| compound | symmetry | system | theory | remark | result | measured |
|---|---|---|---|---|---|---|
| Ca₂In₂O₅ | Ima2 | - | MACE-MPA-0+D3(BJ) (machine-learned potential) | without LO-TO splitting | highest Γ-point phonon frequency 627 cm⁻¹ | - |
| HfSnO4 | Cmmm | -1% biaxial strain in the (001) plane | PBEsol | - | a 6.718 Å; b 6.766 Å; c 3.221 Å; density ρ 8.193 g/cm^3; average nearest-neighbour interatomic distance 2.061 Å; shortest Hf nearest-neighbour distance 2.074 Å | - |
| Cd₃SnS₂Te₂ | P4/mmm | - | PET-OMat-S (machine-learned potential) | - | cell volume per atom 26.2 A^3/atom | - |
| Hf₂NbNiSi₄ | Pm | - | LDA | doubtful: it includes the strain energy of another functional's geometry | E_f -0.58 eV atom⁻¹ | - |
| ScAlGaN₃ | P3m1 | - | PBEsol | - | low-frequency dielectric constant 38.2 | - |
| NaS | F4̄3m | - | PBE+D3(BJ) | - | cell volume per atom 30.3 A^3/atom | NaS (R-3m): volume = 26.23 Å³/atom (diffraction) |
| NiMn₂S₄ | Fd3̄m | - | WC | - | electronic density of states near the Fermi level (within about 0.4 eV) 0.520 states/eV per atom; spin polarization around the Fermi energy -13.78 %; maximum site-projected spin moment 2.684 μ_B | - |
| RhCo | R3̄m | +3.6% isotropic strain within the (112̄0) plane | PW91 | - | magnetization M 1.19 μB per atom | - |
| PbZn4SeTe4 | R3m | on the lattice of PbCd4SeTe4 | PBEsol | - | average nearest-neighbour interatomic distance 2.754 Å; average Zn-site bond length (4 nearest neighbors) 2.744 Å | - |
| zinc-blende AlAs | F4̄3m | - | PBE+D3 | without LO-TO splitting | highest Γ-point phonon frequency 359 cm⁻¹ | highest zone-centre phonon = 363 cm⁻¹ (zinc blende, Raman) |
| MgAl₂SiO₆ | P3̄m1 | - | r2SCAN | - | electron effective mass 0.47 m₀ | - |
| ordered Sc₀.₈Al₀.₂N | I4/mmm | at a pressure of 5 GPa | PBEsol | - | cell volume per atom 10.5 A^3/atom | - |
| K₅CuSb₂ | R3̄m | -1.2% isotropic strain within the (0001) plane | PBEsol | - | strain perpendicular to the (0001) plane 0.227 % | - |
| WMoSe₃Te | P3m1 | -2.4% isotropic strain within the (0001) plane | PBE+D3(BJ) | - | harmonic mean of the directional hole effective masses 1.780 m₀; strain-induced change in total energy 16.84 meV per atom; mean in-plane stress σ_∥ (positive = tensile) -5.525 GPa | - |
| FePTe₃ | - | isolated sheet, uniaxially strained in-plane by +1%, normal to a shortest lattice vector | LDA | doubtful | E_vac − E_F 4.93 eV | - |
| ordered MgS₀.₅Te₀.₅ | P3m1 | (112̄0) biaxial strain, ε_∥ = +2%, ε_⊥ = 0 | MACE-MPA-0+D3(BJ) (machine-learned potential) | - | strain-induced change in total energy 6.299 meV per atom; mean in-plane stress σ_∥ (positive = tensile) 1.798 GPa | - |
| AlGaCO | R3m | at a pressure of 10 GPa | PBEsol | - | volume change -6.801 % | - |
| ordered W₀.₂₅Mo₀.₇₅S₂ | Pmm2 | +2% isotropic strain within the (010) plane | PBE+D3(BJ) | - | electron effective mass 0.62 m₀ | - |
| Nb2O5 | Pmmn | -3% biaxial strain in the (010) plane | PBEsol | - | computed smallest direct gap 2.526 eV | unstrained Nb2O5 (orthorhombic, Pbam): band gap = 3.5 eV |
| Mo₂Fe₂₁C₆ | Fm3̄m | - | PBE | - | maximum site-projected spin moment 2.500 μ_B | - |
| Pb₂ZrHfO₆ | P4/mmm | - | PBEsol | - | computed smallest direct gap 2.267 eV | - |
| ordered PbS₀.₂Te₀.₈ | R3m | - | PBEsol | - | E_f -0.19 eV atom⁻¹ | - |
| Ga3BSb4 | P3m1 | - | PBE | doubtful: it includes the strain energy of another functional's geometry | E_f 0.11 eV atom⁻¹ | - |
| HfZrSe3Te | - | sheet, +1% biaxial strain in its plane | PET-OMAD-S (machine-learned potential) | - | strain-induced change in total energy 1.521 meV per atom; mean in-plane 2D stress (positive = tensile) 0.593 N/m | - |
| ordered AlAs₀.₅Sb₀.₅ | P4̄m2 | - | MACE-MPA-0 (machine-learned potential) | without LO-TO splitting | highest Γ-point phonon frequency 310 cm⁻¹ | - |
| GaAl₃P₃As | R3m | - | PBEsol | - | computed smallest direct gap 1.723 eV | - |
| ordered ZnSe₀.₅Te₀.₅ | P4̄m2 | - | PBEsol | - | computed smallest direct gap 0.938 eV | ZnSe0.5Te0.5 (alloy, F-43m): band gap = 2.3 eV |
| Ta₃W₃N₄ | P4mm | ε_[001] = +1.5%, uniaxial | r2SCAN | - | a 3.020 Å; c 12.92 Å; density ρ 16.20 g/cm^3; average nearest-neighbour interatomic distance 2.188 Å; shortest W nearest-neighbour distance 2.171 Å; longest W–neighbour distance in the first coordination sphere 2.317 Å | - |
| Cs₂AlGaS₄ | C2 | +1.2% isotropic strain within the (001) plane | MS2 | - | computed smallest direct gap 3.736 eV | - |
| AgTaP₂ | R3̄m | at a pressure of 2.5 GPa | PBEsol | - | volume change -2.294 % | - |
| Pt₆ZnSn | P4/mmm | ε_[001] = +2.4%, uniaxial | PBEsol | - | cell volume per atom 15.5 A^3/atom | - |
| La₂Sc₂PbSi | I4mm | - | PET-OMAD-S (machine-learned potential) | - | E_f -0.54 eV atom⁻¹ | - |